## monoclinic ThLi2O3 (C2/c, No. 15)
HSE06 results
computed band gap: 4.9 eV

## rhombohedral VCrO3 (R-3, No. 148)
r2SCAN+U results
formation energy: -2.4 eV/atom

## cubic Co2FeMn (Fm-3m, No. 225)
r²SCAN results
volume: 12 Å³/atom

## tetragonal AlBa2F7 (P4_2/m, No. 84)
r²SCAN results
density: 4.27 g/cm³
energy above competing phases: 33 meV/atom
cohesive energy: 5.47 eV/atom

## Y2Mn2O3Se2 (I4/mmm)
r²SCAN results
formation energy: -2.5 eV/atom

## orthorhombic GaMn2NaO4 (Pmn2_1, No. 31)
r²SCAN results
density: 4.23 g/cm³
energy above competing phases: 21 meV/atom
cohesive energy: 4.68 eV/atom

## hexagonal BiMn2P (P6_3/mmc, No. 194)
r²SCAN results
largest atomic moment: 3.73 μB
magnetisation: 0.00 T
size of the spin polarisation at Fermi level: 0.0 %
lead of parallel spins over the best other order: -94 meV per magnetic atom

## tetragonal MnYAsO (P4/nmm, No. 129)
r2SCAN+rVV10 results
strain at the best simple match to Fe(001) that keeps its symmetry: 3.2 %

## trigonal MnCoLaO6 (P312, No. 149)
r²SCAN results
volume: 12 Å³/atom

## tetragonal ZnNiMn (P4mm, No. 99)
r²SCAN results
strain at the best simple match to MgAl2O4(001) that keeps its symmetry: 1.0 %

## rhombohedral FeF3 (R32, No. 155)
r2SCAN+U results
largest atomic moment: 4.08 μB
magnetisation: 0.00 T
lead of parallel spins over the best other order: -133 meV per magnetic atom
experiment: FeF3 (Fd-3m): ordered moment 3.32 μB (for Fe, by neutron scattering); FeF3 (R-3c): saturation magnetisation 0.004 T (300 K, weak ferromagnetic moment)

## FeCoB (P4/mbm)
r²SCAN results
strain at the best simple match to MgAl2O4(001) that keeps its symmetry: 13 %

## BaFeO2F (P4/mmm)
r²SCAN results
largest atomic moment: 3.78 μB
magnetisation: 0.00 T
lead of parallel spins over the best other order: -184 meV per magnetic atom
experiment: BaFeO2F (6H hexagonal perovskite, P63/mmc): ordered moment 3.32 μB (for Fe, 300 K, neutron powder diffraction)

## NdMnSi (P4/nmm)
r²SCAN results
remark: 4f moments left out
net magnetic moment: 0.0 μB/atom

## LaMnAsO (Cmcm)
r2SCAN+rVV10 results
volume: 18 Å³/atom

## wurtzite MnO
r2SCAN+U results
net magnetic moment: 0.0 μB/atom

## rhombohedral MoCrO3 (R-3, No. 148)
HSE06 results
computed band gap: 2.5 eV

## zabuyelite (Li2CO3) (C2/c)
HSE06 results
computed least direct gap: 7.33 eV
experiment: optical gap 7.5 eV (roughly, between 7.1 and 7.6 eV by the onset's assumed shape, at 295 K, by reflection electron energy loss spectroscopy)

## YZnPO (P63mc)
r²SCAN results
computed band gap: 1.3 eV

## tetragonal Al6Ni2Co3Mn4 (I4/mmm, No. 139)
r²SCAN results
density: 6.08 g/cm³
cohesive energy: 4.29 eV/atom
states at Fermi level: 0.463 per eV per atom

## monoclinic FeMn3Sr2As4 (Cm, No. 8)
r²SCAN results
computed least direct gap: 0.67 eV

## B2 HfRu (Pm-3m)
r²SCAN results
density: 13.77 g/cm³
energy above competing phases: -289 meV/atom
cohesive energy: 7.19 eV/atom
states at Fermi level: 0.17 per eV per atom

## cubic Ni7O8 (Fm-3m, No. 225)
r²SCAN results
density: 6.36 g/cm³
cohesive energy: 4.84 eV/atom

## tetragonal Al7Co6Mn7 (P4/mmm, No. 123)
r²SCAN results
computed band gap: 0.0 eV